First-principles data

DFT-PBEsol predicts that CaIn2 (Fd-3m) has a calculated band gap of 0.00 eV. DFT-PBEsol gives SSeTe2Zn4 (Amm2) (under 6 GPa) a calculated band gap of 0.95 eV. DFT-PBE predicts that FeIrPtNi (P2/m) (on the lattice of FeCoPtNi) has a calculated band gap of 0.00 eV. LDA+U gives LiErTa (P63/mmc) a calculated band gap of 0.00 eV. PBE0@PBE gives cubic distrontium silicide a calculated band gap of 1.44 eV. HSE06@PBE predicts that BSbO4 (P3121) has a calculated band gap of 4.34 eV. In experiments on ZnTe (P63mc), the band gap is 2.3 eV (nanostructure, micro-photoluminescence of single nanowires at room temperature). PBE+D3(BJ) gives wurtzite zinc telluride (P6_3mc) a calculated band gap of 1.33 eV. DFT (LDA) gives Ta4WS8 (P-3m1) a calculated band gap of 0.00 eV. DFT-PBE gives CoRu (Pm-3m) (on the lattice of CoFe) a calculated band gap of 0.00 eV. Experimentally, GaSb (sphalerite, F-43m) has a band gap of 0.72 eV. DFT-PBE predicts that gallium(III) antimonide (GaSb) (P-6m2) has a calculated band gap of 0.00 eV. PBE0 predicts that Cd2Hg2S3Se (P3m1) has a calculated band gap of 1.29 eV. Experiment gives ScNbO4 (monoclinic wolframite-type, P2/c) a band gap of 4.8 eV (powder, UV-vis diffuse reflectance). GW (G0W0@PBEsol) predicts that scandium orthoniobate (ScNbO4) (P-4m2) has a calculated band gap of 3.13 eV.